[rVV10] PbGeSe₂Te, free-standing 2D crystal, on the lattice of PbSnSe2Te (remark: doubtful: the average over energy may be far from the value at the Fermi level itself, and can even change the other way): average DOS within approximately ±0.2 eV of the Fermi level = 0.686 states/eV per atom
[r2SCAN] LiScF4 (space group R-3m): heat of formation = -3.80 eV per atom
[PBE] TiTaCSi (space group #160): lattice parameter along the a axis = 3.078 Å, unit-cell parameter c = 19.96 Å, calculated density = 8.184 g/cm3, nearest-neighbor distance averaged over all atoms = 2.291 Å
[PBEsol] Fe2OS (space group R-3m) (remark: not the ground state): atomic volume = 11.4 Å^3/atom
[PBE] InNaO (space group #93): heat of formation = -0.76 eV per atom
[MACE-MPA-0+D3(BJ) (machine-learned potential)] Hf₂SSe₃ (space group #156), -1% biaxial strain in the (0001) plane: atomic volume = 22.9 Å^3/atom
[MACE-MPA-0 (machine-learned potential)] H3AlO3 (space group P212121), +1% biaxial strain in the (001) plane: atomic volume = 7.1 Å^3/atom; vs lab value: unstrained H3AlO3 (P21/c): volume 7.54 Å³/atom (diffraction)
[LDA] SiSn (space group #44), +1.2% biaxial strain in the (001) plane: atomic volume = 26.1 Å^3/atom
[MS2] TaReSe₃Te (space group #156): average DOS within approximately ±0.2 eV of the Fermi level = 0.836 states/eV per atom
[LDA] rubidium bichromate (space group #15), +3% uniaxial strain along [010], other dimensions held (remark: doubtful): average electron effective mass = 6.12 m0
[MACE-MPA-0 (machine-learned potential)] InVP₂I₂ (space group #187) (remark: doubtful: it includes the strain energy of another functional's geometry): heat of formation = -0.18 eV per atom
[PBE+D3(BJ)] TaMoSSe₃ (space group #156), -2% biaxial strain in the (0001) plane: atomic volume = 19.2 Å^3/atom
[MACE-MPA-0 (machine-learned potential)] MgIn2SnO6 (space group P-6m2): Voigt–Reuss–Hill shear modulus = 29.51 GPa, Hill-averaged Young's modulus = 82.67 GPa, C11 = 195.2 GPa, C12 = 171.9 GPa, C13 = 95.20 GPa, C33 = 166.5 GPa
[optB88-vdW] Co₄GeSi₃ (space group #4), on the lattice of Pt4GeSi3: calculated VBM–CBM gap = 0.00 eV
[r2SCAN+D3(BJ)] Ca₃Cu₂O₄Cl₂ (space group #139): atomic volume = 14.1 Å^3/atom
[PBEsol] LaRu₃SiSb (space group #187), -0.8% uniaxial strain along [1-100]: average DOS within approximately ±0.2 eV of the Fermi level = 0.841 states/eV per atom, strain energy Es = 0.715 meV/atom, uniaxial normal stress (compression negative) = -1.402 GPa